First-principles data

HSE gives Sc2Zr2Se5S [Pm] a volume of 23.7 Å³ per atom. r²SCAN predicts that PtAg3 [I4/mmm] has a volume of 16.6 Å³ per atom. r2SCAN+SOC gives the (112̄0) surface of trigonal Mo₂VTiN₄ [P3m1] (4.2 Å film) a density of states within about 0.2 eV of the Fermi level of 0.445 states/eV per atom. GGA-PBEsol predicts that an atomically thin sheet of HfNa₂I₆ has an electron affinity of 4.10 eV. optB88-vdW predicts that a Cd dopant on an In site (12-fold site) in hexagonal In₄Rh₂Sc₃ [P6̄] (1 in 12) (remark: doubtful: it includes the strain energy of another functional's geometry) has a substitution energy of 0.34 eV. DFT-LDA predicts that a neutral vacant Na site in monoclinic NaC₂O₂ [P2₁/c] (40-atom cell) (remark: doubtful) has a net spin moment of the cell of 0.414 μB and a largest spin moment on one atom of 0.036 μB. HSE predicts that Pd2OCl2 [I41/amd] has a hole mass (harmonic mean over directions) of 1.583 m_e. r²SCAN predicts that tetragonal Rh₂CoFeTi₈ [I4/mmm] has a volume of 14.7 Å³ per atom. r²SCAN predicts that tetragonal In₄CuNi [P4/mmm] has a lattice constant a of 4.389 Å, a lattice constant c of 6.249 Å, a density of 8.020 g/cm³, a mean distance to the nearest neighbour of 2.678 Å and a shortest distance between two atoms of 2.670 Å. r2SCAN+D3(BJ) predicts that an atomically thin sheet of trigonal CdPb₂I₆ [P3̄1m] (2 layers) has a computed smallest direct gap of 2.945 eV. r²SCAN predicts that tetragonal Pt₅Y₄Ca [P4/mmm] has a lattice constant a of 3.485 Å, a lattice constant c of 17.44 Å, a density of 10.75 g/cm³, a mean distance to the nearest neighbour of 2.983 Å and a shortest distance between two atoms of 2.926 Å. vdW-DF-cx gives orthorhombic Ga₂CrMn₃ [Amm2] (remark: doubtful: it includes the strain energy of another functional's geometry) an energy of mixing from Mn2Ga and Cr2Ga in the I4/mmm structure of -16.48 meV/atom. GGA-PBEsol predicts that monoclinic VNbO₅ [P2₁/m] has a transverse speed of sound in a polycrystal of 3.397 km/s and an elastic Debye temperature of 483.1 K. r²SCAN predicts that cubic Ir₆Sc₂B [Fm3̄m] has a lattice constant a of 8.011 Å, a density of 16.20 g/cm³, a mean distance to the nearest neighbour of 2.243 Å and a mean distance from Sc to its 12 nearest neighbours of 2.833 Å. Experimentally, it has a = 7.965 Å (298 K). r²SCAN gives an atomically thin sheet of Sr₂SeBr₂ a computed widest gap near the Fermi level of 3.973 eV and a computed gap between filled and empty levels of 3.973 eV. r²SCAN predicts that a neutral vacant Ge site (site 1 of 3) in hexagonal SiGe [P6₃mc] (36-atom cell) has a mean outward shift of the defect site's first shell of neighbours of -0.217 Å and a largest shift of a host atom of 0.275 Å. HSE gives NbNi2Al [P4/mmm] a density of states within about 0.2 eV of the Fermi level of 0.493 states/eV per atom and a mean Fermi velocity of 5.740 10⁵ m/s. AM05 predicts that a Bi dopant on a Mg site in tetragonal InAgMg₂S₄ [I4̄2m] (1 in 10) (remark: doubtful) has a net spin moment of the cell of 0.279 μB and a largest spin moment on one atom of 0.092 μB. mBEEF predicts that orthorhombic CoPTe [Pca2₁] has a hole mass (harmonic mean over directions) of 0.301 m_e. r²SCAN predicts that rhombohedral Zr₄C₃P [R3̄m] has a density of states within about 0.4 eV of the Fermi level of 0.162 states/eV per atom. HSE predicts that the (001) surface of CsTl2NbTe4 [I-42m] (13.5 Å film) has a surface energy of 0.08 J/m². PET-MAD-S 1.6 (machine-learned potential) gives Ca5Ag [C2/m] a formation energy of -0.07 eV per atom. GGA-PBEsol predicts that hexagonal Mg₂Ba [P6₃/mmc] has a volume of 32.4 Å³ per atom. As measured, it has a volume of 34.04 Å³/atom (293 K, diffraction). r²SCAN predicts that a neutral native Sr interstitial in trigonal CoRuSrO₆ [P312] (27-atom cell, from the pure elements) has a formation energy of -3.84 eV.